Computed values

At the r2SCAN level, rhombohedral Rh-Pt-Cu compound RhPt2Cu (space group R-3m) shows a Rh 4d partial density of states at the Fermi level per eV per Rh atom of 1.82, a Pt 5d partial density of states at the Fermi level per eV per Pt atom of 0.99 and a Cu 3d partial density of states at the Fermi level per eV per Cu atom of 0.28.

At the HSE06 level, monoclinic InSb2Se4Br (space group C2/m) shows a calculated band gap E_g of 1.60 eV. Measurements on it find a band gap of 1.35 eV (UV-vis diffuse reflectance).

At the r2SCAN level, hexagonal Sc-Al-Bi compound Sc6AlBi2 (space group P-62m) shows an interband contribution to ε_2 at 3 eV of 12 and an interband contribution to ε_2 at 5 eV of 8.1.

According to r2SCAN, tetragonal Y-Ag-Zn compound Y5AgZn2 (space group I4/mcm) has a worst-axis resistivity scaling figure of merit ρ_0 × λ of 28.4 ×10⁻¹⁶ Ω m².